First-principles data

[LAK] ordered AlSb₀.₅As₀.₅ [P4̄m2]: cell volume per atom = 27 Å³ per atom
[r2SCAN+D4] MgO [Fm-3m]: cell volume per atom = 9 Å³ per atom [expt.: volume 9.34 Å³/atom (296 K, diffraction)]
[PBE] rock-salt potassium bromide, 3 GPa: cell volume per atom = 32 Å³ per atom [expt.: KBr (Fm-3m) at ambient pressure: volume 35.69 Å³/atom (diffraction)]
[r2SCAN] perovskite potassium metatantalate, (001) plane strained biaxially by -1.2%: cell volume per atom = 13 Å³ per atom [expt.: unstrained KTaO3 (Pm-3m): volume 12.69 Å³/atom (298 K, diffraction)]
[rSCAN] AsAlNP [Pmm2]: cell volume per atom = 16 Å³ per atom
[PBE+D3(BJ)] Na₂ClF [P4/mmm]: cell volume per atom = 18 Å³ per atom
[LDA] TaTiC2 [R-3m]: cell volume per atom = 10 Å³ per atom
[PBEsol] RuRhAl₂ [P4/mmm]: cell volume per atom = 13 Å³ per atom